DFT results

At the r²SCAN level, RbIBr6 [P-1, no. 2] (remark: doubtful) shows an electron effective mass of 0.91 m₀.
At the r²SCAN level, Ta2Mo4C3 [C2/m] (-2.4% biaxial strain in the (001) plane) shows a unit-cell parameter a of 10.62 Å, a length of lattice vector b of 2.997 Å, a cell parameter along the c axis of 7.268 Å, a density ρ of 11.47 g/cm³, a ⟨dNN⟩ of 2.114 Å and a shortest bond length from C to its first coordination sphere of 2.098 Å.
At the r2SCAN-L level, V2Pt3S4Se6 [P3m1, no. 156] shows an average DOS within approximately ±0.4 eV of the Fermi level of 0.478 states/eV per atom, an electron spin polarization in an energy window around EF of 68.57 % and a largest atomic spin magnetic moment of 1.434 μB.
At the r²SCAN level, the cadmium lead sulfide Cd3PbS4 [Pm-3m, no. 221] shows an average DOS within approximately ±0.2 eV of the Fermi level of 0.105 states/eV per atom, a Voigt–Reuss–Hill shear modulus of 34.02 GPa, a Hill Young's modulus EH of 88.23 GPa, a c11 of 130.4 GPa, a c12 of 43.26 GPa and a c44 of 28.82 GPa.
According to PET-OMat-S (machine-learned potential), TaZrW2C3 [R3m] has a Voigt–Reuss–Hill shear modulus of 83.68 GPa, a Hill Young's modulus EH of 226.4 GPa, a c11 of 407.5 GPa, a c12 of 159.8 GPa, a c13 of 196.3 GPa and a c33 of 389.3 GPa.
According to GGA-PBEsol, Al4SnSb2Se [I-42m, no. 121] (keeping the Ga4SnSb2Se lattice) has a c13 of 42.92 GPa, a c33 of 79.06 GPa, a c44 of 34.43 GPa, a νH of 0.292, a vL (polycrystal) of 4.697 km/s and a transverse wave speed cT in a polycrystalline solid of 2.547 km/s.
At the HISS level, the Dy-Ni-Pb compound DyNi2Pb [Fm-3m, no. 225] shows a calculated band-gap energy of 0.00 eV.
According to PET-OMat-S (machine-learned potential), the Mn-Ir-Co-Al compound MnIrCoAl [P4/nmm, no. 129] has a c44 of 116.5 GPa, a νH of 0.318, a vL (polycrystal) of 5.373 km/s, a transverse wave speed cT in a polycrystalline solid of 2.774 km/s and a Debye temperature (elastic) of 393.3 K.
According to r²SCAN, the V-Fe-Ir-Ni compound VFeIrNi [Pmmm, no. 47] (biaxial ε∥ = -0.5%, (001) plane) (remark: doubtful) has a calculated band-gap energy of 0.00 eV.
According to MACE-MPA-0 (machine-learned potential), Pd3S [Cmcm] (-1% biaxial strain in the (010) plane) has a strain energy of 1.380 meV per atom and a direction-averaged in-plane stress σip (positive for tension) of -1.407 GPa.
According to AM05, the barium zinc fluoride Ba2ZnF6 [I4/mmm, no. 139] (biaxial ε∥ = -2%, (110) plane) has a mean atomic volume of 14.5 Å3/atom.
According to r2SCAN+D3(BJ), C10H8As3O6V [C2, no. 5] has a density ρ of 2.298 g/cm³, a ⟨dNN⟩ of 1.282 Å, a unit-cell parameter a of 10.05 Å, a length of lattice vector b of 14.25 Å, a cell parameter along the c axis of 6.526 Å and a ∠(a, c) of the conventional cell of 129.4 degrees.
According to DFT-LDA, Y7Ni2TeSe [Imm2, no. 44] has an average DOS within approximately ±0.4 eV of the Fermi level of 0.942 states/eV per atom.
According to r²SCAN, Fe6GaGe [P4/mmm] has an average DOS within approximately ±0.2 eV of the Fermi level of 0.441 states/eV per atom, an electron spin polarization in an energy window around EF of 9.76 % and a largest atomic spin magnetic moment of 2.627 μB.
According to r²SCAN, the sodium barium mercury antimonide NaBaHgSb [F-43m, no. 216] has an electron effective mass of 0.21 m₀.
At the GGA-PBEsol level, the gold aluminum gallium selenide Au2AlGaSe4 [I-4, no. 82] shows a mean atomic volume of 24.0 Å3/atom.
According to evGW0@r2SCAN, the gallium niobium fluoride GaNbF8 [Cmmm, no. 65] has a calculated minimum direct band gap of 8.509 eV and a median optical excitation energy of 16.32 eV.
According to N12-SX, the strontium silver tin sulfide SrAg2SnS4 [I222, no. 23] (uniaxially strained by -1.6% along [010]) has a calculated band-gap energy of 1.13 eV.
According to MACE-MPA-0 (machine-learned potential), LuZn2SbO6 [R3] has an enthalpy of formation of -2.16 eV per atom.
At the r²SCAN level, the barium lead molybdenum oxide BaPbMo2O8 [I-4, no. 82] shows a directional harmonic mean hole mass ⟨1/mh*⟩⁻¹ of 2.483 m₀.
According to GGA-PBEsol, TaPd9Ga2 [I4/mmm] (I4/mmm order with 67% unlike pairs) has an incompressibility of 202 GPa.
According to GGA-PBEsol, LaYO2Te [I4mm, no. 107] (biaxial ε∥ = -0.8%, (001) plane) has a calculated minimum direct band gap of 2.203 eV.
According to GGA-PBEsol, Zr2P2Te [Immm, no. 71] has an average DOS within approximately ±0.2 eV of the Fermi level of 0.214 states/eV per atom.
According to r2SCAN+D3(BJ), WC-type MoP (biaxial ε∥ = -1%, (11-20) plane) has a mean atomic volume of 14.0 Å3/atom. In the lab, unstrained MoP (P-6m2) shows a volume of 14.35 Å³/atom (diffraction).